r²SCAN predicts that a (0 1 0) slab of orthorhombic Sn$_{3}$Ca$_{7}$O$_{2}$ [Cmmm] (remark: on (010), next to Ca and Sn, at a higher saddle than the lowest, with the bond at 2.25 Å) has a transition-state energy for splitting N2 in r2SCAN of 1.035 eV.

vdW-DF3-opt2 gives α-SnSe [Pnma] a computed band gap of 0.48 eV. In experiments on SnSe (Pnma), the band gap is 0.9 eV (orthorhombic GeS type).

r²SCAN predicts that monoclinic PtZnLa$_{2}$O$_{6}$ [P2$_{1}$/c] has an electronic permittivity by r2SCAN of 5.76.

r²SCAN predicts that a (1 2 -2) slab of monoclinic Pt$_{3}$Ta [P2$_{1}$/m] has a work function of 5.08 eV.

r²SCAN gives hexagonal Ni$_{4}$ThB [P6/mmm] a volume of 12.7 Å³ per atom.

r²SCAN predicts that interstitial Co in SrNb8O14 [Pbam] has a volume that one added Co atom takes up of 7.9 Å³ and a change of the cell's net moment with one Co atom added of 2.22 μB.

r2SCAN, against HSE06's band edges predicts that a Ge-on-S substitution in rhombohedral AlZnPS [R3m] has a defect's donor level, below the conduction-band bottom of 2.18 eV.

r²SCAN predicts that trigonal Mg$_{3}$Ca$_{4}$Sr$_{2}$Ba$_{3}$Si$_{6}$O$_{24}$ [P3] has a shear modulus of 66 GPa and a Young's modulus of 166 GPa.

HSE gives rhombohedral SiAs$_{2}$Se$_{4}$ [R-3m] a computed band gap of 0.49 eV.

r²SCAN gives MgRh2Ge [Fm-3m] a formation energy of -0.64 eV per atom.

r²SCAN predicts that a (0 1 1) slab of monoclinic Mg$_{15}$CaTe$_{8}$S$_{8}$ [C2] has a surface energy of 0.48 J/m².

r2SCAN+rVV10 gives triclinic Ag$_{2}$S$_{2}$O$_{7}$ [P-1] a bulk modulus of 47 GPa.

r²SCAN gives monoclinic Ir$_{3}$Ba$_{2}$O$_{8}$ [C2/m] an elongation of the equilibrium shape of 1.29, a flatness of the equilibrium shape of 1.171, a share of the equilibrium shape on its main form of face of 25 %, a mean surface energy of the equilibrium shape of 0.84 J/m², a formation energy of a 5 nm particle of -1.478 eV per atom and a sphericity of the equilibrium shape of 0.92.

r²SCAN gives monoclinic ZrTl$_{2}$Te$_{3}$ [P2$_{1}$/m] a shear modulus of 15 GPa and a Young's modulus of 37 GPa.

r²SCAN gives hexagonal HgZr$_{2}$N [P6$_{3}$/mmc] a formation energy of -1.15 eV per atom.

r²SCAN predicts that triclinic V$_{40}$BC$_{16}$ [P1] (without spin polarization) has a formation energy of -0.46 eV per atom.

r2SCAN+rVV10 predicts that the (012) surface of Cs2WO4 [Pnma] (remark: perhaps lowered by a distortion) has a surface energy of 0.38 J/m².

r²SCAN predicts that tetragonal RhLa$_{3}$Se$_{2}$ [I4/mmm] has a formation energy of -1.73 eV per atom.

r²SCAN gives a (10-10) slab of CaCu5-type Cu$_{5}$Sr an adsorption energy of H by r2SCAN of -0.72 eV, an adsorption energy of S by r2SCAN of -2.70 eV and an adsorption energy of H less that of S by r2SCAN of 1.97 eV.

r²SCAN gives a (1 1 0) slab of tetragonal TiZrSb [I4/mmm] a surface energy of 1.32 J/m².

r²SCAN predicts that a (0 0 1) slab of monoclinic Sc$_{5}$O$_{7}$ [C2/m] has a surface energy of 1.18 J/m².

HSE gives orthorhombic Hf$_{2}$Sr$_{3}$O$_{7}$ [Cmc2$_{1}$] a computed band gap of 5.84 eV.

r2SCAN+U+rVV10 gives FeGa2O4 [Imma] a net magnetic moment of 0.00 μB per atom.

r2SCAN, against HSE06's band edges gives a Co interstitial defect in rhombohedral Zn$_{4}$Se$_{3}$S [R3m] a defect's donor level, below the conduction-band bottom of 0.12 eV and a defect's deepest level, from the nearer band edge of 0.12 eV.